DFT results

According to optB88-vdW, SnWTe8 (P422) has a calculated electronic band gap of 0.0 eV.
According to revPBE, cubic Mn4N (P-43m) (remark: doubtful) has a D(E) averaged from about 0.2 eV below to about 0.2 eV above EF of 1.294 states/eV per atom.
At the r²SCAN level, tetragonal SnGeO4 (I41/a) shows a V/N of 10 Å^3/atom.
According to PBEsol0, trigonal GaIn3As2Sb2 (P3m1) has a calculated electronic band gap of 0.0 eV.
At the PBEsol level, tetragonal Fe2Co2PtNi (P4mm) (+3.6% biaxial strain in the (001) plane) shows a D(E) averaged from about 0.2 eV below to about 0.2 eV above EF of 0.802 states/eV per atom, a spin polarization near EF of -60.08 % and a max. atomic spin moment ms of 2.789 μ_B.
According to PBEsol, hexagonal LiBaBi (P-62m) has an average electron effective mass of 0.10 m₀.
According to PBEsol+D3(BJ), rutile GeO2 (P42/mnm) (+1% biaxial strain in the (001) plane) has an energy relative to the unstrained structure of 2.064 meV/atom and an average in-plane normal stress (+ tensile, − compressive) of 3.797 GPa.
According to r²SCAN, trigonal K3NaCr2O8 (P-3m1) (+2% uniaxial strain along [0001]) has a V/N of 16 Å^3/atom. When unstrained K3NaCr2O8 (P-3m1) is measured, the volume is 15.97 Å³/atom (diffraction).
According to PBEsol, rhombohedral AsAlNSb (R3m) (on the lattice of InAlNSb) has a ρ0λ within the basal plane of 14.66 10⁻¹⁶ Ω m² and a ρλ along the c-axis of 13.12 10⁻¹⁶ Ω m².
According to revTPSS, a 2D sheet of Ga2SeS (+1% uniaxial strain along a shortest lattice vector) has a calculated minimum vertical band gap of 2.215 eV.
According to PBE, a 2D sheet of GeS (+1% biaxial strain in its plane) has a mean NN distance of 2.421 Å, a thickness t measured between outermost atomic centres of 2.559 Å, a minimum first-shell coordination distance d_min of S of 2.421 Å and a largest S–ligand distance in the first coordination shell of 2.477 Å.
At the PBE level, orthorhombic SiGe3O8 (Immm) (at 4.5 GPa) shows a calculated electronic band gap of 2.5 eV.
At the vdW-DF-C09 level, orthorhombic HfVN2 (Pmmn) shows a formation enthalpy of -1.8 eV atom⁻¹.
According to LDA, L12 LaTl3 (Pm-3m) has a D(E) averaged from about 0.2 eV below to about 0.2 eV above EF of 0.469 states/eV per atom, an avg. Fermi velocity vF of 7.165 10⁵ m/s, a Hill shear modulus of 24.71 GPa, a Young's modulus (Voigt–Reuss–Hill average) of 65.03 GPa, an elastic stiffness constant C11 of 85.75 GPa and an elastic stiffness constant C12 of 45.47 GPa.
At the PBEsol level, rhombohedral YSc3InN5 (R3m) shows a unit cell dimension a of 3.258 Å, a length of lattice vector c of 39.41 Å, a density ρ of 5.620 g/cm³, a mean NN distance of 2.276 Å, a minimum first-shell coordination distance d_min of N of 2.236 Å and a largest N–ligand distance in the first coordination shell of 2.360 Å.
At the r²SCAN level, trigonal Nb4CN3 (P3m1) (P3m1 order with 25% unlike pairs) shows a formation enthalpy of -1.0 eV atom⁻¹.